La2AlInO6 (R-3), on the lattice of La2ScAlO6 by QSGW → optical absorption threshold at 10 per micron 7.705 eV, reflectance R at λ = 589 nm 10.21 %, refractive index n (λ = 589 nm) 1.939, extinction coefficient at 589 nm 0.000, refractive index n (λ = 193 nm) 2.254, extinction coefficient at 193 nm 0.000
AgAuS4 (P2/c), under biaxial strain of +3% in the (001) plane by r²SCAN → volume per atom 21.7 A^3/atom
CaLaZn (I4mm) by vdW-DF-C09 → formation energy from the elements -0.12 eV per atom
AsInSc2Y (P4/mmm) by BLYP → softest optical mode frequency at q = 0 (negative if unstable) -62.91 1/cm
AuCo8Hf3 (R3m) by PBEsol+DMFT → largest screened d-shell local moment in the paramagnetic phase 0.505 μ_B, max. instantaneous d moment 1.514 μ_B, quasi-particle mass in units of the bare band mass 1.677
CdMg5 (P-62m) by PBEsol → volumetric mass density 2.994 g cm⁻³, average distance from each atom to its closest neighbor 3.100 Å, cell parameter a 5.436 Å, lattice parameter c 5.070 Å, average distance from the Mg site to its 12 nearest neighbors 3.129 Å
ordered PbAl0.5Ga0.5SnH (P3m1) by MACE-MPA-0 (machine-learned potential) (remark: without LO-TO splitting) → highest Γ-point phonon frequency 1365 1/cm
NiTe4Ti2 (C2/m) by r²SCAN → bulk modulus B_0 65 GPa
CuBGe4N4 (P-43m) by PBEsol → hole effective mass (harmonic mean over directions) 0.911 mₑ
Ga5In2P6Sb (R3m), under biaxial strain of +0.75% in the (0001) plane by PBEsol → volume per atom 23.0 A^3/atom
TaTiMoPd (P4mm) by LDA → volume per atom 15.4 A^3/atom
SrMgAg2In2 (P-3m1), +1% biaxial strain in the (0001) plane, other dimensions held by r²SCAN (remark: doubtful) → strain energy 2.186 meV/atom
RuFe3Ga4 (P4/mmm) by vdW-DF2 → formation energy from the elements 0.10 eV per atom
FeCo2Ga4 (I4/mmm), +2.4% biaxial strain in the (001) plane, other dimensions held by r²SCAN (remark: doubtful) → electronic DOS in a window of about ±0.2 eV centered on the Fermi energy 0.309 states/eV per atom, spin polarisation near the Fermi level -66.85 %, largest atomic spin magnetic moment 2.007 μ_B
MgCd2Te3 (C2), +3% shear strain between [100] and [010] by optB88-vdW → calculated smallest valence-to-conduction band gap at the same k-point 0.836 eV
Cl2Hg (Fm-3m) by PET-MAD-S 1.6 (machine-learned potential) (remark: doubtful: it includes the strain energy of another functional's geometry) → formation energy from the elements -0.56 eV per atom; vs experiment: Cl2Hg (Pnma): formation enthalpy = -0.7749 eV/atom (298.15 K)
C2H12Ga2N2 (P21/c), at 8 GPa by HSE06+D3(BJ) → electron effective mass m* 1.19 mₑ
B2O7SiSr2 (P-421m) by SevenNet-0 (machine-learned potential) (remark: without LO-TO splitting) → highest Γ-point phonon frequency 1189 1/cm
R-Nb2O5 (C2/m), +2% (010) biaxial strain, out-of-plane dimension fixed by r²SCAN → electron effective mass m* 0.74 mₑ; vs experiment: unstrained Nb2O5 (phase not stated): electron mass = 3 m_e (density-of-states)
Au3Ni4 (C2/m), in the ferromagnetic phase by AM05 (remark: doubtful: it includes the strain energy of another functional's geometry) → formation energy from the elements 0.15 eV per atom
As2BaO8V (C2/m), +1% (001) biaxial strain, out-of-plane dimension fixed by r²SCAN → average distance from each atom to its closest neighbor 1.799 Å, shortest V nearest-neighbour distance 1.863 Å, maximum distance from V to its first-shell neighbors 1.961 Å
Mn2Ni2PdPt (P4/mmm), under 2 GPa by PBEsol+DMFT → largest screened d-shell local moment in the paramagnetic phase 3.679 μ_B, max. instantaneous d moment 3.808 μ_B
AgI6MnSnTl (R3) by DSH → optical absorption threshold at 10 per micron 3.560 eV, reflectance R at λ = 589 nm 17.52 %, refractive index n (λ = 589 nm) 2.440, extinction coefficient at 589 nm 0.000, refractive index n (λ = 193 nm) 1.970, extinction coefficient at 193 nm 1.645
NiAs-type SV (P63/mmc) by PBEsol → electronic DOS in a window of about ±0.2 eV centered on the Fermi energy 0.717 states/eV per atom, Fermi-surface average of v_F 3.771 10⁵ m/s
CoGeRh2 (I4/mmm) by PBEsol → net magnetic moment μ 0.53 μ_B/atom
Rb2LiAuH6 (I4/mmm) by r²SCAN → elastic Debye temperature θ_D 223.6 K
Co2HfSn (P42/mmc) by PET-OMat-S (machine-learned potential) → isotropic aggregate V_S 2.361 km s⁻¹, elastic Debye temperature θ_D 314.2 K
rutile O2W (P42/mnm), under 4.5 GPa by OFR2 → volume per atom 10.9 A^3/atom; vs experiment: O2W (P21/c) at ambient pressure: volume = 11.09 Å³/atom (diffraction)
Ca2Ir2Al (Immm), -1.5% uniaxial strain along [001] by vdW-DF-C09 → electronic DOS in a window of about ±0.2 eV centered on the Fermi energy 0.408 states/eV per atom
Cl5Sb (P21/c), under 1 GPa by r2SCAN+D3(BJ) (remark: without LO-TO splitting) → highest Γ-point phonon frequency 394 1/cm
ordered Mg0.25Cd0.5Zn0.25Te (R3m), under biaxial strain of -2.25% in the (0001) plane by r²SCAN → out-of-plane strain ε_⊥ for the (0001) orientation 1.719 %
Ge2NbSi4W2 (Fmm2) by r2SCAN+D3(BJ) → electronic DOS in a window of about ±0.2 eV centered on the Fermi energy 0.270 states/eV per atom